First-principles data

## Li2PbSiO4 (I-42m)
DFT-r2SCAN results
max. k_t²: 9.3 %
highest longitudinal piezoelectric stress constant: 2.09 C m⁻²
hydrostatic piezoelectric charge coefficient: 0.0 pC/N
highest piezoelectric coupling k² for thickness-shear vibration: 83.8 %

## NaCuS (P63/mmc)
r2SCAN+rVV10 results
ΔEf: -0.79 eV atom⁻¹

## trigonal NaLaSnI3Br3 (P3, #143)
DFT-PBE results
D_calc: 4.13 g/cm3
energy above the lowest-energy combination of other phases: 65 meV per atom
crystal binding energy relative to isolated atoms: 3.14 eV atom⁻¹

## cubic RaSbO3 (Fm-3m, #225), start: r²SCAN
G₀W₀@r2SCAN results
lowest direct r2SCAN+G0W0 bandgap: 3.02 eV
minimum direct gap minus fundamental gap from G0W0 on top of r2SCAN: 1.37 eV

## orthorhombic SrSnGeSe3S (Ama2, #40)
DFT-r2SCAN results
D_calc: 4.65 g/cm3
energy above the lowest-energy combination of other phases: 6 meV per atom
crystal binding energy relative to isolated atoms: 3.76 eV atom⁻¹

## tetragonal KLiZnS2 (I-4m2, #119)
DFT-r2SCAN results
optical permittivity ε_opt: 4.08
lowest optical phonon frequency: 80 1/cm
highest zone-centre vibrational frequency including the LO shift: 458 1/cm
in-phase vibration frequency of Li and its periodic replicas: 402 1/cm

## orthorhombic AgHgSBr (Pmma, #51)
r2SCAN+rVV10 results
net magnetic moment μ: 0.00 μB/atom

## cubic zinc peroxide (Pa-3, #205)
DFT-r2SCAN results
static dielectric constant κ: 9.9

## BeTeCl2 (I-4m2)
r2SCAN+rVV10 results
atomic volume: 22.8 Å3/atom

## cubic GdOs4Sb12 (Im-3, #204)
DFT-r2SCAN results
remark: the magnetic order is undecided
net magnetic moment μ: 0.39 μB/atom

## LiScH (P4/nmm)
DFT-r2SCAN results
atomic volume: 15.7 Å3/atom

## trigonal Na2PbSe2 (P-3m1, #164)
r2SCAN+rVV10 results
theoretical band gap: 1.73 eV

## SrPd2Bi2 (P21/m)
r2SCAN+rVV10 results
ΔEf: -0.64 eV atom⁻¹

## rhombohedral As3Se4I (R3m, #160), gap: HSE06, wavelength: 589, thickness: 100
an independent-particle absorption spectrum (PBE+D3, shifted to HSE06's gap) results
theoretical absorption onset offset E_onset − Eg: 0.07 eV
polarization anisotropy of the absorption onset: 0.02 eV
absorption coefficient at 589 nm: 59.36 per μm
photovoltaic efficiency limit for an absorber thickness of 100 nm: 21.1 %

## tetragonal SrCa2Tl3 (P4/mmm, #123)
r2SCAN, for the best-conducting or the mean polarisation results
lowest plasmon resonance energy (max-conductivity or avg. polarization): 10.44 eV

## trigonal LaAl2Ge2 (P-3m1, #164)
DFT-r2SCAN results
atomic volume: 22.4 Å3/atom
lab value: volume 22.43 Å³/atom (diffraction)

## orthorhombic AcAgCdSe3 (Cmcm, #63)
DFT-r2SCAN results
ΔEf: -1.18 eV atom⁻¹

## TlSrPS4 (Pnma)
DD-r2SCANH with spin-orbit coupling results
theoretical band gap: 3.30 eV

## monoclinic La2InGaO6 (P2_1/c, #14)
DFT-r2SCAN results
remark: without LO-TO splitting
highest-frequency Γ mode without LO–TO splitting: 651 1/cm

## tetragonal HgZn(SeCN)4 (I-4, #82)
DFT-HSE06 results
theoretical lowest direct bandgap: 3.64 eV

## Zn2F5 (Cmmm)
r2SCAN+rVV10 results
photon-energy span of the optically clear window above the lowest-lying plasmon mode: 10.60 eV
energy width of the hyperbolic regime: 1.08 eV
chroma C*: 13
CIE 1976 lightness (L*): 71
a*: 3
yellowness (b*): 13

## chalcopyrite copper aluminum sulfide
DFT-r2SCAN results
optical permittivity ε_opt: 6.00
lowest zone-centre optical mode frequency: 82 1/cm
highest zone-centre vibrational frequency including the LO shift: 492 1/cm

## wurtzite indium(III) nitride (P6_3mc, #186)
r2SCAN+rVV10 results
atomic volume: 15.5 Å3/atom
lab value: volume 15.39 Å³/atom (diffraction)

## 2H-lead diiodide (P-3m1, #164)
r2SCAN+rVV10 results
atomic volume: 42.4 Å3/atom
lab value: volume 41.79 Å³/atom (diffraction)